First-principles data

Within DFT-PBE, O8RhTa3 (P2/m) is found to have a volume of 12.0 Å³ per atom.

Within MACE-MPA-0 (machine-learned potential), face-centered cubic In is found to have a volume of 27.2 Å³ per atom. In experiments on In (I4/mmm), the volume is 26.02 Å³/atom (diffraction).

B3N2P (Cm) (+2.4% uniaxial strain along [010]) was studied in MACE-MPA-0+D3(BJ) (machine-learned potential) (remark: doubtful: it relaxed to a cell whose proportions differ from the given one's by over 8%), where its volume equals 7.6 Å³ per atom.

LaSb3V (Pbcm) was studied in DFT-PBE, where its volume equals 26.0 Å³ per atom.

P-AuBr (+0.8% biaxial strain in the (001) plane) was studied in rev-vdW-DF2, where its volume equals 27.9 Å³ per atom. As measured, unstrained AuBr (P42/ncm) has a volume of 28.02 Å³/atom (diffraction).

ordered Si0.5Ge0.125Sn0.375 (P2) was studied in DFT (LDA), where its volume equals 24.4 Å³ per atom.

Within PET-OMAD-S (machine-learned potential), HfRe2Si2Zr (Amm2) (-1.5% uniaxial strain along [100]) is found to have a volume of 15.5 Å³ per atom.

Ni6MoSi6 (P6/mmm) was studied in DFT-PBEsol, where its volume equals 11.5 Å³ per atom.

SnSi3O8 (R3m) was studied in DFT-PBE, where its volume equals 19.9 Å³ per atom.

Within PET-OMAD-S (machine-learned potential), Hf2ZrNbO8 (Pmm2) (-1% biaxial strain in the (001) plane) is found to have a volume of 10.6 Å³ per atom.

Within PBE+D3(BJ), ordered InSe0.75S0.25 (P3m1) is found to have a volume of 28.2 Å³ per atom.

MoSeTe (P3m1) was studied in PET-MAD-S 1.6+D3(BJ) (machine-learned potential), where its volume equals 23.0 Å³ per atom.

ordered Si0.875Ge0.125 (P-43m) (-2.4% biaxial strain in the (001) plane) was studied in GFN1-xTB (tight binding), where its volume equals 21.7 Å³ per atom.

Within PW91, cubic perovskite MoNaO3 is found to have a volume of 11.8 Å³ per atom.

Cd5S2Se2Te (I-4m2) (at 0.5 GPa) was studied in Stillinger-Weber (force field), where its volume equals 27.4 Å³ per atom.

AlGa2In2Sb5 (C222) was studied in DFT-r2SCAN, where its volume equals 31.5 Å³ per atom.

Within SevenNet-l3i5 (machine-learned potential), CaIrO3 (Cmcm) (+1.6% biaxial strain in the (001) plane) is found to have a volume of 11.9 Å³ per atom. Measurements on unstrained CaIrO3 (Cmcm) find a volume of 11.31 Å³/atom (293 K, diffraction).

Al5As2In3P2Sb4 (Cm) (-0.8% biaxial strain in the (010) plane) was studied in DFT-PBEsol, where its volume equals 26.7 Å³ per atom.

CoNi3Si8 (C2/m) (+1.5% uniaxial strain along [010]) was studied in GFN1-xTB (tight binding), where its volume equals 14.6 Å³ per atom.

Within PBE+D3(BJ), ordered In0.5Ga0.5S (P-3m1) (+1.5% biaxial strain in the (0001) plane) is found to have a volume of 24.3 Å³ per atom.

Within DFT-r2SCAN, L12 MnPt3 (Pm-3m) is found to have a volume of 15.0 Å³ per atom. Experimentally, it has a volume of 14.83 Å³/atom (diffraction).

AlW (Cmme) was studied in PET-OMat-S (machine-learned potential), where its volume equals 15.9 Å³ per atom.

Within DFT-PBEsol, ordered Hg0.25Mg0.75S (Pm) (at 4.5 GPa) is found to have a volume of 21.7 Å³ per atom.

KO3Pd2 (R-3m) was studied in MACE-MPA-0 (machine-learned potential), where its volume equals 17.4 Å³ per atom. In the lab, it shows a volume of 16.66 Å³/atom (293 K, diffraction).